## Ag₃Au (R3̄m)
r²SCAN results
remark: doubtful: it includes the strain energy of another functional's geometry
energy of formation: -0.02 eV/atom

## PbCdO₂ (P4mm), at a pressure of 1 GPa
vdW-DF-C09 results
remark: doubtful
hole mass (harmonic mean over directions): 0.432 m_e

## RuOS (Pmn21), -1.6% biaxial strain in the (001) plane
SevenNet-l3i5 (machine-learned potential) results
remark: doubtful: it relaxed to a cell whose proportions differ from the given one's by over 8%
volume: 13.1 Å³/atom

## ordered Sn₀.₅Si₀.₅O₂ (P2)
GGA-PBE results
mean electron mass: 0.48 m_e

## ordered IrNiSi₀.₅Ge₁.₅ (Pm)
GGA-PBE results
density of states within about 0.2 eV of the Fermi level: 0.323 states/eV per atom

## TlCsIBr (P4/mmm)
GW (G₀W₀@LDA) results
computed band gap: 4.39 eV

## K₃Cl₂Br (P6̄m2), P6̄m2 atomic arrangement with 25% mixed pairs
MACE-MPA-0+D3(BJ) (machine-learned potential) results
volume: 32.7 Å³/atom

## trirutile Ta₂MgO₆, under uniaxial strain of -0.8% in the [001] direction
GGA-PBEsol results
energy relative to the unstrained cell: 0.805 meV/atom
uniaxial stress, positive in tension: -2.666 GPa

## CrNb2CN2 (Immm), +2.4% biaxial strain in the (001) plane
GGA-PBEsol results
volume: 10.3 Å³/atom

## BiAuH₄ (Cmmm), at a pressure of 1.5 GPa
PBE+D3(BJ) results
remark: doubtful
lattice constant a: 6.427 Å
lattice constant b: 6.991 Å
lattice constant c: 3.236 Å
density: 9.365 g/cm³
mean distance to the nearest neighbour: 1.876 Å
change in volume: -4.182 %

## cubic PbTiO3 (Pm-3m), at 4 GPa
GGA-PBE results
remark: without LO-TO splitting
top optical phonon: 483 cm-1
experimental value: PbTiO3 (tetragonal perovskite, P4mm) at ambient pressure: highest zone-centre phonon = 626.8 cm⁻¹ (ceramic, 300 K, unpolarised Raman)

## ordered Sc₀.₂₅In₀.₂₅Al₀.₅N (P3m1), at a pressure of 4.5 GPa
r²SCAN results
lowest optical phonon at the zone centre (negative if imaginary): 73.56 cm⁻¹
mean electronic relative permittivity: 5.378
long-wavelength refractive index (mean over directions): 2.319

## elpasolite LaLiCs₂Cl₆
RPBE results
volume: 34.7 Å³/atom

## CsCl-type AuCs
GGA-PBE results
lattice constant a: 4.369 Å
density: 6.568 g/cm³
mean distance to the nearest neighbour: 3.784 Å
experimental value: a = 4.263 Å (X-ray diffraction), density = 7.065 g/cm³ (CsCl type)

## NbKCl₆ (F4̄3m), biaxial ε∥ = +2.4%, (001) plane
LDA results
computed smallest direct gap: 1.735 eV

## ordered MoS₀.₅Se₁.₅ (P3̄m1), biaxial ε∥ = +1.5%, (0001) plane
LDA results
hole mass (harmonic mean over directions): 0.885 m_e
energy relative to the unstrained cell: 6.377 meV/atom
mean in-plane stress, positive in tension: 3.524 GPa

## ZnSe (P6₄22)
PET-OMAD-S (machine-learned potential) results
volume: 20.2 Å³/atom
experimental value: ZnSe (F-43m): volume = 22.55 Å³/atom (diffraction)

## NaCu3O2 (R-3m), on the lattice of InCu3O2
GGA-PBEsol results
mean distance to the nearest neighbour: 1.943 Å

## ZnCdMgO₃ (P3m1)
GGA-PBEsol results
remark: without LO-TO splitting
top optical phonon: 608 cm-1

## Re3Mn3In2C2 (P4mm), -0.5% biaxial strain in the (110) plane
GGA-PBEsol results
remark: not the ground state
computed band gap: 0.00 eV

## ordered Ga₀.₅Al₀.₅Bi (P4̄m2), shear strain of +4.5% between the [100] and [001] directions
GGA-PBEsol results
remark: without LO-TO splitting
top optical phonon: 286 cm-1

## ordered Zr₁.₅Ti₀.₅NbN₃ (Pm)
GGA-PBE results
energy of formation: -1.50 eV/atom

## zinc blende GeC (F4̄3m)
LDA (VWN) results
remark: doubtful: it includes the strain energy of another functional's geometry
energy relative to the P63/mmc structure: -513.4 meV/atom

## BaCuF4 (Cmc21), +2% uniaxial strain along [100], other dimensions held
GGA-PBEsol results
mean distance to the nearest neighbour: 2.099 Å
shortest distance from Cu to its first shell of neighbours: 1.919 Å
longest distance from Cu to its first shell of neighbours: 2.229 Å

## PbBi₂Ca (P4/mmm), +1% [100] uniaxial strain, lateral dimensions fixed
GGA-PBEsol results
density of states within about 0.2 eV of the Fermi level: 0.596 states/eV per atom
mean Fermi velocity: 6.811 10⁵ m/s
energy relative to the unstrained cell: 0.480 meV/atom
uniaxial stress, positive in tension: 0.498 GPa

## W₂InCuO₈ (P2), under uniaxial strain of -2% in the [001] direction
GGA-PBEsol results
remark: doubtful
mean transverse strain: 0.827 %

## MoP (P-6m2)
GGA-PBEsol results
lattice constant a: 3.209 Å
lattice constant c: 3.172 Å
density: 7.450 g/cm³
mean distance to the nearest neighbour: 2.439 Å
shortest distance from Mo to its first shell of neighbours: 2.439 Å
longest distance from Mo to its first shell of neighbours: 2.439 Å
experimental value: a = 3.23 Å (hP2), density = 7.34 g/cm³

## GaYP₂ (P3m1)
GGA-PBEsol results
remark: doubtful
mean electronic relative permittivity: 10.75

## ZrRb₄Se₄ (P4̄3m)
optB88-vdW results
computed band gap: 2.62 eV

## BC8 Si, biaxial ε∥ = -1.5%, (001) plane
PET-MAD-S 1.6 (machine-learned potential) results
lowest optical phonon at the zone centre (negative if imaginary): 172.3 cm⁻¹

## SiVP₃ (Pnma)
GGA-PBE results
net moment: 0.40 μB/atom

## HfNCl (R-3m), +1.5% biaxial strain in the (0001) plane
PBE+D3(BJ) results
strain normal to the (0001) plane: -1.105 %